Computed values

ordered Hf0.5Zr0.5TaO4 [P-4m2, no. 115]
functional: MACE-MPA-0 (machine-learned potential)
cell volume per atom: 11.1 Å³/atom

fcc Fe [Fm-3m, no. 225]
functional: GGA-PBE
remark: not the ground state
cell volume per atom: 10.5 Å³/atom
measured: volume 11.58 Å³/atom (diffraction)

HfWO4 [P2_1, no. 4], ε_[100] = +3.6%, uniaxial
functional: PET-OMAD-S (machine-learned potential)
cell volume per atom: 10.9 Å³/atom

In4AlGaAs4Sb2 [P3m1, no. 156]
functional: GGA-PBEsol
cell volume per atom: 28.5 Å³/atom

brookite TiO2
functional: GFN1-xTB (tight binding)
cell volume per atom: 9.6 Å³/atom
measured: volume 10.72 Å³/atom (diffraction)

ordered Si0.5Sn0.5 [Pmma, no. 51], -1.6% isotropic strain within the (001) plane
functional: LDA
cell volume per atom: 25.2 Å³/atom

SnHfO2S [P4/mmm, no. 123]
functional: r²SCAN
cell volume per atom: 17.1 Å³/atom

PtSi [P6_3mc, no. 186]
functional: r²SCAN
cell volume per atom: 19.3 Å³/atom
measured: PtSi (Pnma): volume 14.79 Å³/atom (diffraction)

FeCoPtNi [Pmmm], +1% uniaxial strain along [010]
functional: GGA-PBEsol
cell volume per atom: 11.9 Å³/atom

Li2IrOsO6 [R3, no. 146]
functional: GGA-PBEsol
cell volume per atom: 9.7 Å³/atom

ordered In0.75Al0.25P0.5As0.5 [Pmm2, no. 25], +3% isotropic strain within the (001) plane
functional: GGA-PBE
cell volume per atom: 27.1 Å³/atom

Sr2SnTiO6 [I4/m, no. 87]
functional: rigid-ion Morse (force field)
remark: doubtful
cell volume per atom: 12.7 Å³/atom

AlBN2 [Amm2, no. 38]
functional: r2SCAN+rVV10
cell volume per atom: 10.6 Å³/atom

Ta3AlC2 MAX phase
functional: AM05
cell volume per atom: 13.0 Å³/atom
measured: volume 13.32 Å³/atom (293 K, diffraction)

MgGeN2 [R3m], at 12 GPa
functional: GGA-PBEsol
cell volume per atom: 11.1 Å³/atom

SnWO5 [Pmc2_1, no. 26]
functional: GGA-PBEsol
cell volume per atom: 16.5 Å³/atom

ordered Si0.25Sn0.5Ge0.25O2 [Cmm2, no. 35]
functional: r²SCAN
cell volume per atom: 10.3 Å³/atom

Al [Fm-3m, no. 225]
functional: EAM (force field)
cell volume per atom: 16.6 Å³/atom
measured: volume 16.41 Å³/atom (diffraction)

HgGa2S4 [Ama2, no. 40]
functional: GGA-PBEsol
cell volume per atom: 22.3 Å³/atom
measured: HgGa2S4 (I-4): volume 22.21 Å³/atom (diffraction)

ordered Cd0.2Zn0.8S [R3m, no. 160]
functional: Stillinger-Weber (force field)
cell volume per atom: 20.7 Å³/atom

Ba2MnF6 [Cmce]
functional: PBE+U
cell volume per atom: 18.5 Å³/atom

cubic PbTiO3
functional: GGA-PBE
cell volume per atom: 12.5 Å³/atom
measured: PbTiO3 (P4mm): volume 12.62 Å³/atom (298 K, diffraction)

CoSb2 [Pnnm, no. 58]
functional: PET-OMat-S (machine-learned potential)
cell volume per atom: 20.5 Å³/atom

LaPd3B [Pm-3m, no. 221], 8 GPa
functional: GGA-PBEsol
cell volume per atom: 15.6 Å³/atom
measured: LaPd3B (Pm-3m) at ambient pressure: volume 15.13 Å³/atom (diffraction)